First-principles data

Within PET-OMAD-S (machine-learned potential), Ag2 Si1 [Immm] is found to have a formation energy from the elements of 0.2 eV per atom.
WN [Pm-3m] was studied in GGA-PBEsol, where its λ equals 0.494 and its electronic MFP λe (T = 300 K) equals 7.155 nm.
Within AM05, epsilon-FeSi-type NiSi (ε_biax = -2% in the (001) plane) is found to have a volume of 11 Å^3/atom. Experiment gives unstrained NiSi (Pnma) a volume of 12.09 Å³/atom (diffraction).
Ba1 Se4 Sn2 Sr1 [P2/m] was studied in r²SCAN, where its formation energy from the elements equals -1.3 eV per atom.
Ag3As11 [Cm] (-1% biaxial strain in the (001) plane) was studied in GGA-PBEsol (remark: without LO-TO splitting), where its top zone-centre optical mode equals 271 cm-1.
Within PET-MAD-S 1.6 (machine-learned potential), alpha-Sn (ε_biax = +4.5% in the (001) plane) is found to have a κl,avg (300 K) of 14.95 W m⁻¹ K⁻¹, a phonon thermal conductivity κph in the plane normal to c at 300 K of 15.75 W m⁻¹ K⁻¹, a lattice thermal conductivity parallel to c (300 K) of 13.35 W m⁻¹ K⁻¹ and a directionally averaged lattice thermal conductivity at 300 K without isotope scattering of 15.69 W m⁻¹ K⁻¹. In experiments on unstrained Sn (I41/amd), the thermal conductivity is 0.64 W/(cm K), or 64 W/(m K) (293 K) and the thermal conductivity is 74 W/(m K) (in the basal plane, 300 K). In experiments on unstrained Sn (β (white tin), I41/amd), the thermal conductivity is 0.527 W/(cm K), or 52.7 W/(m K) (single crystal, along c, 273.2 K).
Cs1 F6 Ge1 Li1 [P312] (ε_biax = +3% in the (0001) plane) was studied in HSE, where its lowest optical phonon frequency at Γ (imaginary shown as negative) equals 40.59 cm-1.
Within r²SCAN, Hg3Zn2Se5 [R3m] is found to have a formation energy from the elements of -0.5 eV per atom.
Within GGA-PBEsol, Cu1 S2 Sc1 [I4̄2d] (keeping the CuInS₂ lattice) (remark: without LO-TO splitting) is found to have a top zone-centre optical mode of 348 cm-1.
Within MACE-MPA-0 (machine-learned potential), Br4 Ge1 Na2 [Cmmm] is found to have a formation energy from the elements of -1.3 eV per atom.
Na2CaSnBr6 [R3] was studied in GGA-PBEsol, where its bulk modulus B equals 22 GPa.
Within GGA-PBEsol, As1 B2 Sb1 [P4̄m2] (uniaxial strain ∥ [001]: -1.5%) is found to have a volume of 16 Å^3/atom.
Within GGA-PBEsol, Ag3 Co1 [I4/mmm] (remark: not the ground state) is found to have a calculated energy band gap of 0.0 eV.
Be1 Sb2 Sn1 [I4̄2d] was studied in r²SCAN, where its volume equals 28 Å^3/atom.
Within optB86b-vdW, Nb1 Pd4 [I4/m] is found to have a DOS within ~0.2 eV of EF of 0.779 states/eV per atom.
Within HSE, Ag2 Ga2 Mg2 S3 Se3 [P1] is found to have an average distance from S to its 4 nearest neighbors of 2.448 angstrom.
Within r²SCAN, Ag3 Zr2 [P4/nmm] (ε_biax = +1% in the (100) plane) is found to have a volume of 19 Å^3/atom.
Within GGA-PBEsol, ZrTiSi [I4/mmm] is found to have a calculated energy band gap of 0.0 eV.
Within PET-MAD-S 1.6+D3(BJ) (machine-learned potential), epsilon-In₂S₃ is found to have a volume of 22 Å^3/atom. When it is measured, the volume is 21.83 Å³/atom (diffraction).
Cd1 Mg3 S1 Te3 [R3m] was studied in AM05, where its harmonic mean of the directional hole effective masses equals 0.387 m₀.
Within SOGGA11, Ca6InGaO2 [Fm-3m] is found to have a calculated energy band gap of 0.0 eV.
As2 B2 In2 P1 Sb1 [Pm] was studied in r²SCAN+SOC, where its calculated energy band gap equals 0.0 eV.
Bi3 K3 S1 Se3 Te2 [Cm] was studied in HSE, where its lattice constant a equals 7.518 angstrom, its b-axis lattice constant equals 13.05 angstrom, its c equals 8.286 angstrom, its density equals 5.447 g/cm3, its mean NN distance equals 3.011 angstrom and its conventional-cell β equals 107.9 degrees.
Within GGA-PBEsol, NiCrF6 [R-3] (on the lattice of NiMoF6) is found to have a calculated energy band gap of 0.0 eV.